Simulation summary

compound & symmetry & case & functional & remark & result & experiment \\
\hline
GaHfLi & P-6m2 & (11-20) face, 6.6 Å thick & PBEsol & doubtful: it includes the strain energy of another functional's geometry & surface energy 1.61 J/m² & - \\
AlAs4In2Sc & P3m1 & (11-20) face, 6.3 Å thick & PBEsol & - & electron affinity 4.11 eV & - \\
Hg3Li & P63/mmc & neutral Li antisite on the Hg site (LiHg), 24-atom simulation cell, Li-rich chemical potentials & PBE & - & defect formation energy -0.78 eV & - \\
AgIn2 & - & (101) surface slab, around 9 Å in thickness & PBE & - & work function 3.98 eV & - \\
dipalladium silicide & P-62m & (10-10) face, 22.4 Å thick & r2SCAN & doubtful: it includes the strain energy of another functional's geometry & surface energy 1.54 J/m² & - \\
gamma-sodium ferrite & - & Mn incorporated on the Fe sublattice (MnFe), 1 of 8 replaced & PBEsol & - & substitution energy -0.27 eV & - \\
Mo2Si6W & C222 & (001) face, 6.6 Å thick & PET-OMAD-S+D3(BJ) (machine-learned potential) & - & surface energy 2.83 J/m² & - \\
GeO8Zr3 & I-42m & - & PBE & - & lattice constant a 5.049 Å; lattice constant c 10.58 Å; density 5.838 g/cm³; mean distance to the nearest neighbour 1.962 Å; mean distance from Zr to its 4 nearest neighbours 2.106 Å & a = 5.005, c = 10.55 Å (neutron diffraction) \\
lead difluoride & P41212 & (001) face, 8.0 Å thick & r2SCAN & - & ionization potential 6.77 eV & - \\
Al5As6Ga & Pmm2 & Sn incorporated on the As sublattice (SnAs) (site 2 of 4), 1 of 12 replaced & PBEsol & - & lattice constant a 4.011 Å; lattice constant b 12.08 Å; lattice constant c 5.794 Å; mean distance from the doped site to its 4 nearest neighbours 2.607 Å; change in volume per atom 2.242 % & - \\
MoSiTi & Ima2 & - & r2SCAN+rVV10 & - & density of states within about 0.4 eV of the Fermi level 0.692 states/eV per atom & - \\
ordered Cd0.8Hg0.2Te & I-4 & (100) face, 15.4 Å thick & PBE0@PBE & - & calculated band gap 2.10 eV & bulk Cd0.8Hg0.2Te (alloy, F-43m): band gap 1.05 eV (300 K, optical transmission) \\